In experiments on Na3As (P63/mmc), the formation enthalpy is -205 kJ/mol, or -0.531 eV/atom (single crystal, 298.15 K). r2SCAN meta-GGA predicts that hexagonal Na₃As (P6₃/mmc) has a formation energy of -0.55 eV per atom. r2SCAN meta-GGA gives orthorhombic Ag₂BaGeSe₄ (I222) a hole mass in the heaviest direction of 0.606 mₑ and a holes' distance to the next band at their edge of 1.64 eV. r²SCAN+rVV10 predicts that CaIr3B4 (P63/m) has a density of 12.44 g/cm³, an energy above competing phases of 145 meV/atom, a cohesive energy of 6.67 eV/atom and a states at Fermi level of 0.26 per eV per atom. r2SCAN meta-GGA gives β-PdBi₂ a plasma energy in r2SCAN of 6.27 eV, a resistivity at 300 K of a square wire 8 nm wide in r2SCAN of 49.1 μΩ cm, a phonon-limited resistivity at 77 K by Ziman's formula in r2SCAN of 9.73 μΩ cm, a rise of the phonon-limited resistivity with temperature at 300 K in r2SCAN of 0.34 % per K, a Drude lifetime of the electrons at 300 K in r2SCAN of 3.1 fs and a ratio of the highest to the lowest resistivity by direction of 1.23. r²SCAN+rVV10 gives tetragonal BaCo₂P₂ (I4/mmm) a width of the hyperbolic range of photon energy of 0.00 eV, a chroma C* of 4, a lightness L* of 68, a redness a* of 2, a yellowness b* of 4 and a least plasma energy over polarisations of 2.66 eV. r²SCAN+rVV10 predicts that hexagonal AcBiBr₆ (P6̄) has a magnetic moment of 0.00 μB per atom. HSE06 hybrid DFT predicts that tetragonal Ta₂O₃F₄ (P4/m) has a formation energy of -3.20 eV per atom. r²SCAN+rVV10 predicts that orthorhombic Cr₂Se₂ICl (Pmm2) has a density of 4.83 g/cm³, an energy above competing phases of 23 meV/atom and a cohesive energy of 3.55 eV/atom. r²SCAN+rVV10 gives tetragonal Cs₃Sn₂Cl₇ (I4/mmm) a volume of 35.5 Å³ per atom. Measurements on PbB2O4 (phase not stated) find a density of 5.598 g/cm³. r2SCAN meta-GGA gives rhombohedral PbB₂O₄ (R3̄) a density of 5.35 g/cm³, an energy above competing phases of 33 meV/atom and a cohesive energy of 6.03 eV/atom. at 0 K, r²SCAN predicts that tetragonal Mg₂SnGeP₄ (I4̄) has a largest clamped Pockels coefficient r of 3.43 pm/V, a clamped n³r in the best direction of 81.9 pm/V and a largest clamped n³r over the permittivity along the field of 7.68 pm/V. In experiments on MgF2 (P42/mnm), the highest zone-centre phonon is 515 cm⁻¹ (polarized Raman scattering at room temperature). DFT (PBEsol) predicts that rutile MgF2 (P42/mnm) has a highest zone-centre line's slope with pressure of 7.58 cm⁻¹ per GPa, a highest zone-centre line's Grüneisen parameter of 1.48, a highest Raman-active line's slope with pressure of 7.58 cm⁻¹ per GPa, a least Grüneisen parameter of a zone-centre line above 50 cm⁻¹ of -5.58, a bulk modulus under hydrostatic pressure of 97 GPa and a highest vibration at Γ, without the longitudinal shift of 500 cm⁻¹.